Calculated properties

formula; symmetry; case; method; remark; result; observed
CaSbO₃; C2/m; -; MACE-MPA-0 (machine-learned potential); -; "GH 35.65 GPa; E_Hill 97.47 GPa; Poisson's ratio (Voigt–Reuss–Hill average) 0.367; polycrystalline P-wave velocity 5.837 km/s; polycrystalline shear wave velocity 2.674 km/s; Debye temperature derived from elastic moduli 372.4 K"; -
La2WO6; Pmn21; -; MACE-MPA-0 (machine-learned potential); -; cell volume per atom 15.5 Å3/atom; volume 15.04 Å³/atom (298 K, diffraction)
C₆H₁₂N₃OP; R3m; at 8 gigapascals; HSE06+D3; -; calculated band gap 5.51 eV; -
LuNiP₂; P4/nmm; -; r²SCAN; -; cell volume per atom 15.5 Å3/atom; -
Rh₂CuAl; P2/m; -; OFR2; -; cell volume per atom 13.1 Å3/atom; -
Ti₂NbAl₅; I4/mmm; strained +4.5% in shear between [100] and [001]; PBEsol; -; calculated band gap 0.00 eV; -
Hg2SiTe4; I-42m; -; PBEsol; doubtful; low-frequency dielectric constant 17.7; -
C₁₀H₁₀I₄N₂Zn; P2₁/c; -; rVV10; -; effective mass of electrons 4.36 m0; -
CdTiN₂; P3m1; in the unit cell of ZnTiN₂; PBEsol; doubtful; effective mass of electrons 0.90 m0; -
Sn₂ZrGe₃Se₁₂; P1; -; r²SCAN; -; effective mass of electrons 1.66 m0; -
PdHgF₆; R3̄; -; PBEsol; -; "frequency of the lowest Γ-point optical mode (negative values denote imaginary frequencies) 105.5 cm^-1; mean electronic dielectric constant ε∞ 4.276; zero-frequency electronic refractive index (directional average) 2.068"; -
Ga₂PAs; Cm; (010) biaxial strain, ε = +1%; GFN1-xTB (tight binding); -; "strain energy per atom 1.773 meV atom⁻¹; mean in-plane stress (negative in compression) 1.237 GPa"; -
YbBO₃; R3̄c; -; HSE06; -; "lowest photon energy hν with α ≥ 10 μm⁻¹ 8.326 eV; R at 589 nm 7.194 %; refractive index at a wavelength of 589 nm 1.733; extinction coefficient at 589 nm 0.000; refractive index at a wavelength of 193 nm 1.931; extinction coefficient at 193 nm 0.000"; YbBO3 (phase not stated): refractive index 1.822 (at 589 nm, greatest principal value)
Cu2InAlSSe3; P1; -; TASK; -; median optical excitation energy 6.035 eV; -
MgZn₃STe₃; Amm2; +2% strain applied along the [100] axis; r²SCAN; -; effective mass of electrons 0.15 m0; -
MnPd; P4/mmm; (001) biaxial strain, ε = +3%; HSE06; not the ground state; "average DOS within approximately ±0.2 eV of the Fermi level 0.337 states/eV per atom; spin polarization near the Fermi level -20.82 %; maximum site-projected spin moment 4.376 Bohr magnetons"; unstrained MnPd (CuAuI type, P4/mmm): ordered moment 4.4 μB (for Mn, 298 K, neutron diffraction)
Hf₃TiP₄; P2/c; -; r²SCAN; -; calculated band gap 0.00 eV; -
CoPdNi2Si4; Pm; +3% biaxial strain in the (001) plane, other dimensions held; MS-B86bl; -; "average DOS within approximately ±0.2 eV of the Fermi level 0.271 states/eV per atom; strain energy per atom 27.64 meV atom⁻¹; mean in-plane stress (negative in compression) 11.00 GPa"; -
MnAg₃; Pm3̄m; -; BLYP; not the ground state; net magnetic moment μ 1.06 Bohr magnetons per atom; -
Sr₃ZrTiRuO₉; Amm2; -; PBEsol; -; cell volume per atom 12.6 Å3/atom; -
CH₄; I4̄3m; at 0.5 gigapascals; non-SCC DFTB+LJ (tight binding); doubtful; effective mass of electrons 3.48 m0; -
PF₃; P6₃; -; LDA; doubtful; harmonic mean of the directional hole effective masses 9.006 m0; -
MnGa₂; P4/mmm; -; PBEsol; -; calculated band gap 0.00 eV; -
Ba2MnMoO6; Fm-3m; -; PBEsol; doubtful: the k-mesh, or the interpolation on it, may be too coarse; K0 91 GPa; -
Ti6In2N; P-3m1; -; r2SCAN+SOC; -; formation energy from the elements -0.66 eV/atom; -
Pb3VN3; Cmcm; -; HSE06; -; calculated band gap 0.00 eV; -
Hf3Co4Ge4; Immm; -; PET-OMat-S (machine-learned potential); -; cell volume per atom 14.8 Å3/atom; -
NiSi₂P₃; Cm; Cm site ordering; AM05; -; formation energy from the elements -0.23 eV/atom; -
Au₂AlBSe₄; I4̄; -; r2SCAN-L; -; harmonic mean of the directional hole effective masses 0.768 m0; -
Rb₂LiAlH₆; Fm3̄m; -; HSE06; -; formation energy from the elements -0.27 eV/atom; -
Cs₂KVBr₆; Fm3̄m; in the unit cell of Cs₂KVCl₆; r²SCAN; -; net magnetic moment μ 0.20 Bohr magnetons per atom; -
VZnGa; P63/mmc; at 6 GPa; PBEsol; -; cell volume per atom 13.3 Å3/atom; -